CuNiHf2 [Amm2] by PET-OMat-S (machine-learned potential) -> formation energy -0.3 eV/atom
Sc3GaCdZnO8 [R3m] by DFT-PBEsol -> formation energy -2.6 eV/atom
VO4 [C2/c] by DFT-r2SCAN (remark: doubtful: it includes the strain energy of another functional's geometry) -> formation energy -1.2 eV/atom
Ca4As2Se [P-6m2] by DFT-PBEsol -> formation energy -1.1 eV/atom
perovskite MgNaF3 [Pnma] by SevenNet-l3i5 (machine-learned potential) -> formation energy -3.3 eV/atom [observed: formation enthalpy = -1702 kJ/mol (powder, 298 K, precipitation calorimetry)]
MgY2NiCu [Cmmm] by PET-OMat-S (machine-learned potential) -> formation energy -0.3 eV/atom
VHf3CN3 [Amm2] by DFT-PBE -> formation energy -1.4 eV/atom
WTaSe4 [P-3m1] by rSCAN (remark: doubtful: it includes the strain energy of another functional's geometry) -> formation energy -0.8 eV/atom
In3BP2As2 [Pmm2] by PET-OMAD-S (machine-learned potential) -> formation energy 0.0 eV/atom
PtTaGe [P4/nmm] by MACE-MPA-0 (machine-learned potential) -> formation energy -0.3 eV/atom
NiRhRu2 [P3m1] by DFT (LDA) (remark: doubtful: it includes the strain energy of another functional's geometry) -> formation energy 0.1 eV/atom
beta-GaSe by rVV10 (remark: doubtful: it includes the strain energy of another functional's geometry) -> formation energy -0.5 eV/atom [observed: GaSe (phase not stated): formation enthalpy = -38 kcal/mol (298 K)]
Al2CoB6 [R-3m] by DFT-PBE -> formation energy 0.0 eV/atom
FeNdS3 [Pm-3m] by PET-OMat-S (machine-learned potential) -> formation energy -0.9 eV/atom
Sc2MgO4 [Fd-3m] by PW91 -> formation energy -3.4 eV/atom
ordered PbTe0.5S0.5 [Ima2] by DFT-PBEsol -> formation energy -0.3 eV/atom
Sn2Au3Ni3 [Pm] by DFT-PBEsol -> formation energy -0.1 eV/atom
ordered Zn2Ge0.5Si0.5O4 [I-4] by DFT-r2SCAN (remark: doubtful: it includes the strain energy of another functional's geometry) -> formation energy -2.0 eV/atom
Sn2NiAg [P-3m1] by DFT-PBEsol (remark: doubtful: it includes the strain energy of another functional's geometry) -> formation energy -0.1 eV/atom
Ta5TiC3Si3 [Cm] by PET-OMAD-S (machine-learned potential) -> formation energy -0.5 eV/atom
ordered GaAl0.5In0.5O3 [R3] by DFT-PBEsol -> formation energy -2.1 eV/atom
ordered Sc0.25Ga0.5Al0.25N [P-42m] by DFT (LDA) (remark: doubtful: it includes the strain energy of another functional's geometry) -> formation energy -1.2 eV/atom
AuNiSnBi [P3m1] by MACE-MPA-0 (machine-learned potential) -> formation energy -0.1 eV/atom
Al2GaYN4 [C2/m] by DFT (LDA) -> formation energy -1.5 eV/atom